Calculated properties

crystal; space group; system; functional; remark; result; measured
bixbyite In2O3; -; at the r2SCAN geometry; GGA-PBEsol; on the structure from r²SCAN, of the electrons alone, at long wavelengths; "refractive index 2.22; birefringence 0.000"; refractive index 2.05 (298 K, at photon energy near the band gap)
Li2In2SiSe6; Cc; on the r2SCAN+rVV10 structure; DD-r²SCANH with spin-orbit coupling; -; calculated band gap 2.91 eV; band gap 2.54 eV (powder)
BaSrTi2O6; Fm-3m; -; PBE0; -; formation energy -3.27 eV per atom; -
hexagonal FeGe; -; -; BEEF-vdW; in its own antiferromagnetic order; magnetic moment 0.00 μB per atom; FeGe (cubic B20, P213): saturation moment per atom 0.5 μB
Ruddlesden-Popper Sr2TiO4; I4/mmm; -; r2SCAN meta-GGA; the highest of several in any direction; LO phonon at Γ 723 cm⁻¹; -
CoP; Pnma; -; B3LYP; -; "lattice constant a 5.112 Å; lattice constant b 3.288 Å; lattice constant c 5.595 Å"; a = 5.6 Å (oP8, on the paper's own axes)
hcp Ru; P6_3/mmc; -; vdW-DF3-opt2; -; "longitudinal speed of sound 6.98 km/s; transverse speed of sound 4.07 km/s; Debye temperature 563 K"; longitudinal speed of sound 6530 m/s, transverse speed of sound 3740 m/s (hcp), Debye temperature 600 K (0 K)
LaCuOSe; P4/nmm; -; SCAN; -; formation energy -2.22 eV per atom; -
Ba2V2Te2O11; P2_1/m; -; r²SCAN0; -; volume 16.1 Å³ per atom; volume 16.18 Å³/atom (293 K, diffraction)
LaCuOS; P4/nmm; -; vdW-DF-cx; -; calculated least direct gap 1.63 eV; band gap 3.14 eV (tetragonal, direct)
BaMgF4; Cmc2_1; -; r²SCAN+rVV10; -; bulk modulus 61 GPa; bulk modulus 60.65 GPa (orthorhombic, 293 K, adiabatic, Hill average of single-crystal constants, ultrasonic pulse)
Cu2CoSnS4; I-42m; -; HSEsol; -; volume 19.2 Å³ per atom; volume 19.63 Å³/atom (diffraction)
scheelite-type BaWO4; -; -; B3LYP; -; bulk modulus 56 GPa; bulk modulus 57 GPa (scheelite, powder x-ray diffraction under pressure)
Cu2MnAl Heusler alloy; Fm-3m; -; PBE0; -; magnetic moment 1.03 μB per atom; saturation moment per atom 1.03 μB (L21, spontaneous magnetisation at 4.2 or 5 K)
CaPtO3; Cmcm; -; GGA-PBE; -; formation energy -1.58 eV per atom; -
CdSiO3; P2_1/c; -; optB88-vdW; -; volume 12.9 Å³ per atom; volume 12.62 Å³/atom (293 K, diffraction)